With rSCAN, we obtain for MgCd3Te4 (Pm-3m) a cell volume per atom of 27.9 Å3/atom. With r²SCAN, we obtain for Zn4Bi2O (I4/mmm) a cell volume per atom of 19.7 Å3/atom. Calculations on layered LiNiO2 with r²SCAN yield a cell volume per atom of 8.3 Å3/atom. With BEEF-vdW, we obtain for Hf6VSb2 (P-62m) (at 6 GPa) a cell volume per atom of 20.3 Å3/atom. With GGA-PBEsol, we obtain for ScGeIO6 (P312) (remark: doubtful: the cell's symmetry or starting geometry may have kept it from a lower structure) a cell volume per atom of 12.9 Å3/atom. With r²SCAN, we obtain for SnGePb4 (Cm) (pressurized to 4 GPa) a cell volume per atom of 34.0 Å3/atom. Calculations on Ti2W2Co2NiPt (Cmmm) with SevenNet-0 (machine-learned potential) yield a cell volume per atom of 13.7 Å3/atom. Calculations on yavapaiite-type SrGeP2O8 (C2/m) ((001) biaxial strain, ε = -1.2%) with SevenNet-l3i5 (machine-learned potential) yield a cell volume per atom of 12.5 Å3/atom. Experimentally, unstrained SrGeP2O8 (C2/c) has a volume of 12.17 Å³/atom (293 K, diffraction). With PET-MAD-S 1.6 (machine-learned potential), we obtain for CaTiPt6 (P4/mmm) a cell volume per atom of 16.0 Å3/atom. Calculations on MnFePt2Ni4 (P-4m2) with GGA-PBEsol yield a cell volume per atom of 11.9 Å3/atom. With PET-OMat-S (machine-learned potential), we obtain for Ti2TaW6 (C2/m) a cell volume per atom of 16.3 Å3/atom. With r²SCAN, we obtain for V5S4 (I4/m) ((100) biaxial strain, ε = +1.2%) a cell volume per atom of 14.2 Å3/atom. Measurements on unstrained V5S4 (I4/m) find a volume of 14.47 Å³/atom (diffraction). Calculations on Cd3Pb2Se3TeS (Cm) with HSE06 yield a cell volume per atom of 33.4 Å3/atom. Calculations on C6H10N2O4 (Ibam) (pressurized to 8 GPa) with HSE06+D3 yield a cell volume per atom of 6.6 Å3/atom. Measurements on C6H10N2O4 (Ibam) at ambient pressure find a volume of 8.17 Å³/atom (293 K, diffraction). Calculations on Fe3AlInSi3 (P-1) ((001) biaxial strain, ε = -1%) with r²SCAN yield a cell volume per atom of 12.6 Å3/atom. With GGA-PBEsol, we obtain for Hf2N2O (C2/m) ((001) biaxial strain, ε = +2%) a cell volume per atom of 11.9 Å3/atom. Calculations on ScB3N4 (P-43m) (P-42m order) with r²SCAN yield a cell volume per atom of 7.8 Å3/atom. With GGA-PBEsol, we obtain for WAlO4 (I41/a) a cell volume per atom of 10.2 Å3/atom. When WAlO4 (C2/m) is measured, the volume is 9.78 Å³/atom (diffraction). With r²SCAN, we obtain for UGe3 (Pm-3m) a cell volume per atom of 18.3 Å3/atom. Experiment gives it a volume of 18.60 Å³/atom (diffraction). With rev-vdW-DF2, we obtain for Nb3TeSe (Cmcm) a cell volume per atom of 21.2 Å3/atom. With GGA-PBEsol, we obtain for YLu2TaO7 (Cmcm) (+0.75% biaxial strain in the (001) plane) a cell volume per atom of 12.8 Å3/atom. With HSE06, we obtain for CsRbLa2O4 (P-6m2) (uniaxial strain ∥ [1-100]: -1%) a cell volume per atom of 20.3 Å3/atom. Calculations on thortveitite-type In2Si2O7 (uniaxial strain ∥ [001]: +0.8%) with GGA-PBEsol yield a cell volume per atom of 12.1 Å3/atom. As measured, unstrained In2Si2O7 (C2/m) has a volume of 11.89 Å³/atom (300 K, diffraction). With PET-MAD-S 1.6 (machine-learned potential), we obtain for Ag6HgGa (P4/mmm) a cell volume per atom of 17.7 Å3/atom.